Calculated properties

With r2SCAN, we obtain for Mg₃ZnO₄ in I4/mmm a cell volume per atom of 9.4 Å^3/atom.

With r2SCAN, we obtain for interstitial C in Ni4GeSi in Pmn21 a binding energy Eb of one inserted C atom of -2.71 eV, a partial atomic volume of a single added C atom of 8.0 Å^3 and a ΔM_tot of the cell on adding one C atom of 0.00 μB.

Calculations on the (101̄2) facet of TaMo₅HTe₈ in P3₁ with r2SCAN yield a surface energy σ of 0.43 J/m^2.

Calculations on Cs₃Cu₃Sb₂O₈ in R3̄m with r2SCAN yield a shear modulus μ of 10 GPa and a Young's modulus E of 25 GPa.

With r2SCAN, we obtain for ferroelectric perovskite CdTiO₃ in Pna2₁ a calculated bandgap of 2.86 eV. In experiments on CdTiO3 (Pnma), the band gap is 2.8 eV (powder, diffuse reflectance).

With r2SCAN, we obtain for Li10Lu10O19 in Imm2 a bulk modulus of 109 GPa.

Calculations on ScWN₃ in R3c with HSE06 yield a calculated Eg^dir of 2.57 eV, a calculated band gap in the presence of spin-orbit coupling of 2.39 eV, a crystallographic density Dx of 7.84 g/cc and a formation energy ΔEcp relative to the most competing phases of 106 meV atom⁻¹.

With r2SCAN, we obtain for La3Hf4N8 in R-3m a bulk modulus of 182 GPa.

Calculations on Ca3WO6 in P21/c (start: r²SCAN) with G₀W₀@r2SCAN yield a minimum direct G0W0 band gap (r2SCAN starting point) of 5.53 eV and an energy of the minimum direct gap above Eg in r²SCAN-based G₀W₀ of 0.24 eV.

With r2SCAN, we obtain for Zr₃O in P6₃22 an elongation of the equilibrium crystal habit of 1.06, a flatness of the equilibrium crystal habit of 1, a mean specific surface energy of the Wulff polyhedron of 1.82 J/m^2, a formation energy at a particle size of 5 nm of -1.256 eV per atom and a sphericity of the Wulff shape of 0.95.

With a fit to the RPA's screening (on r2SCAN's bands), we obtain for β-Li₃VO₄ a screening wavenumber of 1.35 Å⁻¹.

Calculations on ScVTe₂ in P3̄m1 with r2SCAN+rVV10 yield a cell volume per atom of 24.0 Å^3/atom.